Simulation summary

1. tetragonal Cu4SiAsSe4 [I-4, tetragonal]: DFT-PBEsol formation energy -0.1 eV per atom
2. tetragonal GaY5Se4 [I4/m, tetragonal]: r2SCAN+rVV10 formation energy -1.9 eV per atom
3. cubic La3NaO4 [I4_132, cubic], treated as non-magnetic: DFT-r2SCAN formation energy -2.9 eV per atom
4. K2BaHgSb2 [Pmc21]: r2SCAN+rVV10 formation energy -0.8 eV per atom
5. body-centered tetragonal ZnO: DFT-r2SCAN formation energy -1.6 eV per atom [measured: ZnO (wurtzite, P63mc): formation enthalpy = -350.5 kJ/mol (298.15 K)]
6. triclinic Al3Cs3OSe5 [P-1, triclinic]: DFT-r2SCAN formation energy -1.6 eV per atom
7. wurtzite AlSb: DFT-r2SCAN formation energy -0.3 eV per atom [measured: AlSb (F-43m): formation enthalpy = -50.4 kJ/mol]
8. GaAl(BO3)2 [P2/c]: DFT-r2SCAN formation energy -2.4 eV per atom
9. triclinic SnCaSr2BaSeS4 [P1, triclinic]: r2SCAN+rVV10 formation energy -2.0 eV per atom
10. monoclinic SnRb4O4 [P2_1/c, monoclinic]: DFT-r2SCAN formation energy -1.6 eV per atom
11. orthorhombic GaLi3Ge2 [Cmcm, orthorhombic]: rev-vdW-DF2 formation energy -0.3 eV per atom
12. CsW(O2)F5 [Cm]: r2SCAN+rVV10 formation energy -2.6 eV per atom
13. AgMoOF5 [P-1]: rev-vdW-DF2 formation energy -2.2 eV per atom
14. orthorhombic SnSrO3 [Pnma, orthorhombic]: DFT-HSE06 formation energy -2.3 eV per atom
15. tetragonal Be2TeS [I-42d, tetragonal]: DFT-r2SCAN formation energy -0.8 eV per atom
16. cubic ThFeTe [F-43m, cubic]: DFT-r2SCAN formation energy -0.3 eV per atom